First-principles data

Calculations on perovskite potassium magnesium trifluoride with PBEsol, harmonic, on the crystal relaxed again in that yield a highest Γ-point phonon frequency including LO-TO splitting of 552 1/cm.
In experiments on Gd (P63/mmc), the saturation moment per atom is 7.56 μB (hcp, 0 K). Calculations on hcp gadolinium metal with BLYP (remark: in its own antiferromagnetic order) yield a total magnetic moment per atom of 0.0 μ_B/atom.
Experimentally, CaMg(CO3)2 (R-3) has a C33 of 115 GPa (Brillouin scattering) and a C44 of 39.8 GPa (dolomite, 298 K). Calculations on dolomite calcium magnesium carbonate (space group R-3, rhombohedral) with BEEF-vdW yield an elastic constant C33 of 105 GPa, an elastic constant C44 of 36.7 GPa and an elastic constant C66 of 63.4 GPa.
Calculations on Cs2Hg3I8 (space group Cm, monoclinic) (on the r2SCAN+rVV10 structure) with LAK yield a calculated direct gap E_g^dir of 2.14 eV.
Calculations on transjordanite (dinickel phosphide) with RPBE yield a total magnetic moment per atom of 0.0 μ_B/atom.
Measurements on BiVO4 (I41/amd) find a volume of 14.63 Å³/atom (diffraction). With BLYP, we obtain for tetragonal zircon BVO (space group I41/amd, tetragonal) an average volume per atom of 15 Å³ per atom.
As measured, Ge (Fd-3m) has a = 5.657 Å (diamond cubic (cF8-C), secondary phase in Er-Li-Ge alloy, powder X-ray diffraction). Calculations on germanium (Ge) with optB88-vdW yield a lattice parameter a of 5.750 Å.
In the lab, NiF2 (P42/mnm) shows a volume of 11.12 Å³/atom (diffraction). With PBE+U, we obtain for rutile NiF2 (space group P42/mnm) an average volume per atom of 12 Å³ per atom.